Calculated properties

Calculations on Al2 La1 Pd2 in P4/nmm with GGA-PBEsol yield a volume of 19.2 Å^3/atom.
With spin-polarised G0W0 from HSE06, we obtain for Mn1 N2 Si1 in Pna2_1 (start: HSE06) an energy of the lowest unoccupied d state relative to the CBM (G0W0 on HSE06) of 0.51 eV.
With vdW-DF-cx, we obtain for LuAgTe2 in P3m1 a density of 7.46 g/cm^3 and a ΔE vs. competing phases of 56 meV atom⁻¹. As measured, LuAgTe2 (P3m1) has a density of 8.06 g/cm³ (trigonal, CuScS2 type, X-ray).
With r²SCAN, we obtain for Ca2 Cu2 In1 in Immm a heat of formation of -0.29 eV per atom.
Calculations on P2S3 in I213 (no spin) with r²SCAN yield a density of 1.37 g/cm^3 and a cohesive energy (E_coh) of 3.23 eV per atom.
With r2SCAN+U, we obtain for Al3 Gd2 O12 W1 Y1 in P1 a theoretical VBM–CBM gap of 2.94 eV.
Calculations on TbPt2Al in R-3m with GGA-PBE yield a density of 13.13 g/cm^3 and a N(E_F) of 0.32 per eV per atom.
Calculations on Al1 F6 Li1 V1 in P4_2nm with r2SCAN+U (remark: the magnetic order is undecided) yield a largest local moment of 2.27 Bohr magnetons, a magnetization of 0.00 T and an energy gain of the FM state over the most stable alternative spin configuration of 0.0 meV per magnetic atom.
Calculations on In3 Mg1 Sr1 in I-4m2 with r²SCAN yield a volume of 27.9 Å^3/atom.
With r2SCAN+rVV10, we obtain for tetragonal RbCaF3 a net spin moment of 0.00 μB/atom.
With r2SCAN+rVV10, we obtain for Cr1 I6 Mo1 in R3 a volume of 35.0 Å^3/atom.
Calculations on Li2 Ni1 Pb1 in F-43m with r²SCAN yield a net spin moment of 0.00 μB/atom.
With r²SCAN, we obtain for Li1 Ni1 O2 in C2/m (species: O2, start: crystal) a first-step weight loss due to O2 release of 4.1 %.
Calculations on H1 Li1 O1 in P4mm with r2SCAN+rVV10 yield a volume of 8.1 Å^3/atom. Experimentally, H1 Li1 O1 (P4/nmm) has a volume of 9.08 Å³/atom (diffraction).
Calculations on Ca2 Ni3 O6 in C2/m with r2SCAN+U yield a volume of 11.1 Å^3/atom.
With r²SCAN, we obtain for Tm2PdGe3 in P6/mmm a heat of formation of -0.82 eV per atom.
Calculations on Cr1 Mn1 O2 in C2/c (transition: Curie) with PBE force theorem, mean field yield a Curie temperature T_C in the mean-field approximation (force theorem) of 797 K.
Calculations on F2 Li1 Lu1 O1 in P2_1/c (gap: HSE06, wavelength: 589, thickness: 500) with an independent-particle absorption spectrum (r2SCAN, shifted to HSE06's gap) yield an Abbe number V_d of 67.0.
Calculations on Ac2 Cr1 Fe1 O6 in R-3 with r2SCANh yield a theoretical direct band gap of 2.66 eV and a density of 8.83 g/cm^3.
With PBEsol against the same mixture, we obtain for B1 Nb1 Ni1 in Cmcm (compare: mixture) a formation energy with respect to competing phases (PBEsol) of 7 meV atom⁻¹.
With HSE, we obtain for Ca1 Ge2 P2 in R-3m a theoretical VBM–CBM gap of 0.00 eV.
Calculations on Ag3 I14 Ti3 in P1 with r2SCAN+rVV10 (remark: the magnetic order is undecided) yield a net spin moment of 0.05 μB/atom.
Calculations on ilmenite-type CoTiO3 with r2SCAN+U+rVV10 yield a largest local moment of 2.58 Bohr magnetons, a magnetization of 0.00 T and an energy gain of the FM state over the most stable alternative spin configuration of -3 meV per magnetic atom. As measured, CoTiO3 (R-3) has an ordered moment of 3.08 μB (for Co, at 1.5 K, by neutron diffraction, on a powder).
With r²SCAN, we obtain for Cl4 Na2 Ti1 in Pbam a density of 2.48 g/cm^3, a ΔE vs. competing phases of 24 meV atom⁻¹ and a cohesive energy (E_coh) of 3.67 eV per atom.
Calculations on Au2 Gd1 Si2 in I4/mmm with r²SCAN yield an energy liberated on incorporation of N2 of 4.25 eV per molecule and a gravimetric N2 uptake in the first step of 4.6 %.
Calculations on As2 H1 K1 O6 in C2 with HSE yield a volume of 16.4 Å^3/atom. As measured, As2 H1 K1 O6 (P21/c) has a volume of 13.29 Å³/atom (293 K, diffraction).
With r²SCAN, we obtain for C2 Hf3 Pb2 in R-3m a net spin moment of 0.00 μB/atom.
With HSE, we obtain for B2O3 in P63/m a theoretical direct band gap of 8.50 eV.
With r2SCAN+rVV10, we obtain for TlBaCl5 in C2/c a theoretical direct band gap of 2.32 eV.
Calculations on δ1-LiZnPO4 with DD-r2SCANH with spin-orbit coupling yield a DD-r²SCANH E_g(min. direct) − E_g(fundamental) of 0.00 eV.
With r²SCAN, we obtain for K4 Na2 O6 Te1 in P2_1/c an ε_∞ (r2SCAN) of 2.84.
Calculations on C1 P1 Ti2 in P6_3/mmc with r²SCAN yield a density of 4.57 g/cm^3, a ΔE vs. competing phases of 20 meV atom⁻¹, a cohesive energy (E_coh) of 6.22 eV per atom and a N(E_F) of 0.61 per eV per atom.